[PET-OMat-S (machine-learned potential)] ordered PbSnI3.5Br0.5, nanosheet, +1% equibiaxial in-plane strain: strain-induced change in total energy = 0.704 meV/atom, average in-plane stress (tensile positive) = 0.181 N/m
[PBEsol] SrNiOTe (space group Cmcm, No. 63), external pressure of 2 GPa: V/N = 20 Å³/atom
[MACE-MPA-0 (machine-learned potential)] T2-V5B2Si, uniaxial strain ∥ [001]: -2%: V/N = 11 Å³/atom; vs measured: unstrained V5B2Si (I4/mcm): volume 11.38 Å³/atom (diffraction)
[PBEsol] tetragonal dimolybdenum nitride, uniaxial strain ∥ [100]: +0.75%: c-axis length = 7.979 Å, D_calc = 9.644 g/cc, mean nearest-neighbour (NN) spacing = 2.073 Å, minimum first-shell distance around N = 2.068 Å, largest N–ligand distance in the first coordination shell = 2.121 Å, ⟨ε⊥⟩ = -0.047 %; vs measured: unstrained Mo2N (tetragonal, I41/amd): a = 4.21, c = 8.06 Å; unstrained Mo2N (β, tetragonal, I41/amd): density 9.3 g/cm³
[LDA] octalithium stannate (space group P63cm, No. 185): C13 = 48.32 GPa, C33 = 139.6 GPa, C44 = 56.26 GPa, Poisson's ratio (Voigt–Reuss–Hill average) = 0.263, longitudinal acoustic velocity (polycrystalline average) = 6.691 km s⁻¹, S-wave velocity of the polycrystalline material = 3.795 km s⁻¹
[Stillinger-Weber (force field)] ordered ZnS0.6Se0.2Te0.2 (space group Imm2, No. 44), biaxially strained by -1.5% in the (001) plane, cell otherwise fixed: strain-induced change in total energy = 6.888 meV/atom, average in-plane stress (tensile positive) = -3.446 GPa
[PBEsol] LaH2F (space group P6/mmm, No. 191), uniaxial strain ∥ [11-20]: -2%: V/N = 17 Å³/atom
[r2SCAN] SnPtTe4 (space group P2/m, No. 10), biaxial ε∥ = -3%, (010) plane (remark: doubtful): density of states within about 0.2 eV of the Fermi energy = 0.365 states/eV per atom
[PBE] Cu2PbGeSe4 (space group I-4, No. 82) (remark: doubtful: it includes the strain energy of another functional's geometry): formation energy = -0.2 eV/atom
[PET-OMat-S (machine-learned potential)] AgAl7 (space group P-6m2): V/N = 17 Å³/atom
[PET-OMat-S (machine-learned potential)] VSi5C5Sn (space group Cm, No. 8): B0 = 165 GPa
[r2SCAN] In6O (space group R-3m, No. 166): formation energy = -0.2 eV/atom
[PBEsol] Sc2InAl2N5 (space group Immm), at 4.5 GPa: V/N = 10 Å³/atom
[PBE] W3Re (space group Pm-3n, No. 223): density of states within about 0.2 eV of the Fermi energy = 0.863 states/eV per atom
[PBEsol] ordered AlSb0.25As0.75 (space group P-43m, No. 215): direction-averaged hole mass mh (harmonic mean) = 0.197 mₑ, Hill shear modulus = 36.05 GPa, VRH-averaged elastic modulus E = 91.60 GPa, C11 = 99.46 GPa, C12 = 50.08 GPa
[PBEsol] aluminium niobate (space group P21, No. 4): V/N = 10 Å³/atom